Calculated properties

According to SCAN, a two-dimensional (2D) nanosheet of ScAlCl₆ (biaxial strain ε_∥ = +1.5%) has a mean electron mass of 2.02 m_e.
According to HISS, Ag₂MgSnSTe₃ (Cc, #9) has a theoretical smallest direct gap of 1.231 eV and a hole mass (harmonic mean over directions) of 0.339 m_e.
In the lab, Cs2NaInCl6 (Fm-3m) shows an optical gap of 4.9 eV (powder, UV-vis absorption). According to HSE06, cesium sodium indium chloride (Fm3̄m, #225) has a theoretical smallest direct gap of 4.518 eV.
According to PBEsol, Ti₄GeC₂P (P6̄m2, #187) (under uniaxial strain of -1% in the [112̄0] direction) has a volume of 12.6 Å³/atom.
According to r2SCAN+rVV10, silicon diselenide (Ibam, #72) has a hole mass (harmonic mean over directions) of 1.476 m_e.
According to BEEF-vdW, Ba3Mn2S6 (I4/mmm) (spins ferromagnetic) has a net moment of 0.73 μB/atom.
According to r²SCAN, ZrWCoSi₂ (I4̄m2, #119) (-1.5% equibiaxial strain in (001)) has a net moment of 0.42 μB/atom.
According to PBEsol, Cu₂GaBSe₄ (Ama2, #40) has a volume of 19.1 Å³/atom.
According to GFN1-xTB (tight binding), Rh₈Ni (I4/mmm, #139) has a volume of 14.0 Å³/atom.
At the PET-MAD-S 1.6 (machine-learned potential) level, Ba₂Cu₂AsSbF₂ (P4mm, #99) (+2.4% equibiaxial strain in (001)) shows an energy relative to the unstrained cell of 3.696 meV/atom and a mean in-plane stress, positive in tension of 1.149 GPa.
According to HSE06, Sr₂NiAg (P6₃/mmc, #194) has a theoretical band gap of 0.00 eV.
According to OFR2, MnFe₁₁Ir₄ (Pm3̄m, #221) (+0.8% equibiaxial strain in (001)) has a net moment of 2.22 μB/atom.
At the optPBE-vdW level, CoAlY (Pnma) shows a density of states within about 0.4 eV of the Fermi level of 0.740 states/eV per atom.
According to PET-OMat-S (machine-learned potential), Mn₂AlZn (P4/mmm, #123) has a volume of 13.2 Å³/atom.
According to PBEsol, YPt2Ge2 (P4/nmm) (at 6 GPa) has a change in volume of -4.406 %.
At the r²SCAN level, B₄Al₂PSb₅ (P3m1, #156) shows a density of 5.028 g/cm³, a mean distance to the nearest neighbour of 2.276 Å, a lattice constant a of 3.808 Å, a lattice constant c of 19.38 Å and a mean distance from the B site to its 4 nearest neighbours of 2.299 Å.
At the HSE12s level, CoAl8 (I4/mmm) shows a density of states within about 0.2 eV of the Fermi level of 0.439 states/eV per atom.
According to GW (G₀W₀@PBE), C₅H₄Br₂OS₂ (C2/c, #15) (pressurized to 1 GPa) has a theoretical band gap of 4.14 eV.
According to MACE-MPA-0 (machine-learned potential), Lu₂AsTe (P6₃/mmc, #194) has an elastic constant C44 of 39.50 GPa, a Poisson's ratio (Hill average) of 0.263, a longitudinal speed of sound in a polycrystal of 3.433 km/s, a transverse speed of sound in a polycrystal of 1.948 km/s and an elastic Debye temperature of 219.6 K.
According to r²SCAN, Nb₂Sn₃Ge (Fdd2, #43) (under uniaxial strain of +1.2% in the [001] direction) has a density of states within about 0.4 eV of the Fermi level of 0.491 states/eV per atom, an energy relative to the unstrained cell of 1.388 meV/atom and a uniaxial stress, positive in tension of 1.416 GPa.
According to MS0, Hf₃Ti₂Se₉Te (P3m1, #156) (pressurized to 3 GPa) has a density of states within about 0.4 eV of the Fermi level of 0.208 states/eV per atom.
At the r²SCAN level, NaHg₂GaSe₃S (Cm, #8) shows a mean distance from the Na site to its 4 nearest neighbours of 2.797 Å.
According to r2SCAN+rVV10, LaInCdTeSe₂ (Pm, #6) has a hole mass (harmonic mean over directions) of 0.860 m_e.
According to SCAN+rVV10, TaVSn2Se8 (P-1) has a density of states within about 0.4 eV of the Fermi level of 0.339 states/eV per atom, a spin polarisation near the Fermi level of 26.09 % and a largest spin moment on one atom of 1.780 μB.